zircon gadolinium vanadate by revPBE+D3 => second-order elastic constant C33 283 GPa, second-order elastic constant C44 42.1 GPa, second-order elastic constant C66 12.1 GPa
tetragonal iron telluride by PBE+D3 => magnetic moment per atom 0.99 μB per atom
orthorhombic strontium thiogallate [Fddd, No. 70] by GGA-PBE => formation energy -1.18 eV/atom
chalcopyrite manganese germanium diarsenide by HSE06+D3 => theoretical bandgap 1.73 eV
α-zirconium tungstate, using the r²SCAN-relaxed structure by G0W0@HSE06 => theoretical bandgap 6.42 eV; vs experiment: band gap 4.0 eV
antifluorite K2Se [Fm-3m] by AM05 => unit-cell parameter a 7.687 Å; vs experiment: a = 7.692 Å (antifluorite)
orthorhombic lithium metagermanate [Cmc2_1, No. 36] by r2SCAN+D4 => bulk modulus B0 78 GPa
CdI2-type GeI2 [P-3m1] by HSE => theoretical smallest valence-to-conduction band separation at the same k-point 2.99 eV; vs experiment: band gap 2.59 eV (optical measurement)
Ni2B [I4/mcm] by r2SCANh => formation energy -0.26 eV/atom; vs experiment: formation enthalpy -63.8 kJ/mol (tetragonal, 298 K)
skutterudite cobalt triantimonide by rev-vdW-DF2 => second-order elastic constant C33 188 GPa, second-order elastic constant C44 50.2 GPa, second-order elastic constant C66 50.2 GPa
cubic WAl6Ca4O16 [I-43m, No. 217] by HSE06+D3 (remark: D3 may have made this false) => bulk modulus B0 92 GPa; vs experiment: WAl6Ca4O16 (sodalite type): bulk modulus 59 GPa
Ag6Mo10O33 [P-1] by B3LYP (remark: it relaxed far from the starting structure) => formation energy -1.76 eV/atom